Computed values

With DFT-PBEsol, we obtain for Nb2YLaO8 (P2, No. 3) (ε_biax = +1.5% in the (100) plane) a volume of 13.0 Å^3/atom.
Calculations on rock-salt SnS (Fm-3m, No. 225) with DFT (LDA) yield a volume of 23.1 Å^3/atom. When it is measured, the volume is 24.39 Å³/atom (diffraction).
Calculations on SnTiS4 (Imma, No. 74) (ε_biax = -1.5% in the (001) plane) with DFT-PBE yield a volume of 22.1 Å^3/atom.
With PBEsol+D3, we obtain for orthorhombic ZnSiN2 (Pna21) (+1% biaxial strain in the (001) plane) a volume of 10.4 Å^3/atom.